DFT results

With PBE, we obtain for TiSi2O6 [C222] (on the lattice of Si2GeO6) a theoretical energy gap of 4.33 eV. With LDA, we obtain for ScInN2 [P3m1] (+1.2% biaxial strain in the (0001) plane) a theoretical energy gap of 1.45 eV. Calculations on Ta3VO10 [Pm] with HSE06 yield a theoretical energy gap of 2.25 eV. Calculations on 3C-carborundum [F4̄3m, no. 216] (under biaxial strain of +1% in the (111) plane) with HSE06@PBE yield a theoretical energy gap of 2.20 eV. When unstrained SiC (cubic 3C zincblende, F-43m) is measured, the band gap is 2.4 eV.